Computed values

- Al1 Pt3 (space group Pm3̄m), +0.8% equibiaxial strain in (110): MEAM (force field) V/N 14.6 Å³ per atom
- D03 Fe₃Ga: PBEsol V/N 11.4 Å³ per atom [measured: Fe3Ga (Pm-3m): volume = 12.45 Å³/atom (diffraction)]